AuH4CoO4 (space group P-1) by rVV10 → largest spin moment on one atom 1.386 μB
MgGeN2 (space group P3m1), -1.6% uniaxial strain along [0001] by r²SCAN+D3(BJ) → energy relative to the unstrained cell 2.678 meV/atom, uniaxial stress, positive in tension -4.323 GPa
GaAlN2 (space group P3m1), -1.2% biaxial strain in the (0001) plane by LAK → hole mass (harmonic mean over directions) 0.755 m_e
trigonal intermetallic NbTa2 (space group P-3m1) by PET-OMat-S (machine-learned potential) (remark: without LO-TO splitting) → highest zone-center phonon 162 cm⁻¹
tetragonal CSi3 (space group P-4m2) by r2SCAN meta-GGA → density of states within about 0.2 eV of the Fermi level 0.106 states/eV per atom
tetragonal gallium(III) antimonide (GaSb) (space group P4/mmm) by RPBE → calculated band gap 0.00 eV; vs expt.: GaSb (sphalerite, F-43m): band gap = 0.72 eV
NbOBrI, sheet, +3% biaxial strain in its plane by DFT (PBE) → mean distance to the nearest neighbour 2.272 Å, height between the outermost atoms 4.519 Å
orthorhombic hafnium zirconium titanium nitride HfZrTiN3 (space group Imm2), [100] axis strained by +1.6%, remaining dimensions unchanged by r²SCAN+rVV10 → calculated band gap 0.00 eV
orthorhombic strontium tin oxide (SrSnO3) (space group Imma) by r2SCAN meta-GGA → formation energy -2.48 eV per atom
covellite cupric sulfide by rev-vdW-DF2 → volume 16.9 Å³ per atom; vs expt.: volume = 17.01 Å³/atom (diffraction)
WTaS3Se, two-dimensional crystal by DFT (PBEsol) → density of states within about 0.2 eV of the Fermi level 0.491 states/eV per atom
orthorhombic cesium rubidium chloride Cs3RbCl4 (space group Cmmm) by DFT (PBE) → longest distance from Cl to its first shell of neighbours 4.259 Å
rhombohedral indium aluminum arsenide In3Al2As5 (space group R3m), +1% biaxial strain parallel to (0001) by DFT (PBEsol) → volume 26.3 Å³ per atom
Fe2CoPd (space group P4/mmm), on the lattice of Fe2CoNi by DFT (PBEsol) → mean distance to the nearest neighbour 2.462 Å, mean distance from the Pd site to its 12 nearest neighbours 2.482 Å
tetragonal magnesium cadmium zinc oxide Mg2CdZnO4 (space group P4/mmm), -1.5% biaxial strain parallel to (001) by DFT (PBEsol) → volume 10.5 Å³ per atom
orthorhombic copper aluminum silicide Cu6AlSi (space group Pmm2) by SevenNet-l3i5 (machine-learned potential) → formation energy -0.14 eV per atom
monoclinic tungsten molybdenum silicide W3Mo2Si10 (space group C2/m), under uniaxial strain of +3% in the [010] direction by DFT (PBEsol) → volume 13.6 Å³ per atom
Ti3VSi8 (space group C222) by DFT (PBEsol) → longest distance from Ti to its first shell of neighbours 2.740 Å
tetragonal tungsten niobium carbide W3NbC4 (space group P4/mmm) by MACE-MPA-0 (machine-learned potential) → formation energy 0.04 eV per atom
tetragonal bismuth titanium oxide BiTiO3 (space group P4mm) by DFT-LDA → density of states within about 0.2 eV of the Fermi level 0.542 states/eV per atom, largest spin moment on one atom 0.004 μB
orthorhombic strontium tin zirconium oxide Sr3SnZr2O9 (space group Cmmm), at 12 gigapascals by r2SCAN meta-GGA (remark: doubtful) → hole mass (harmonic mean over directions) 1.163 m_e
L12 Fe3Pd (space group Pm-3m) by DFT (PBE) → volume 13.1 Å³ per atom; vs expt.: volume = 13.91 Å³/atom (diffraction)
rhombohedral intermetallic W3Re (space group R-3m) by revPBE → density of states within about 0.2 eV of the Fermi level 0.705 states/eV per atom, mean Fermi velocity 6.526 10⁵ m/s
GeBi2Se2Te2, two-dimensional crystal by DFT (PBE) (remark: doubtful) → electron affinity 5.64 eV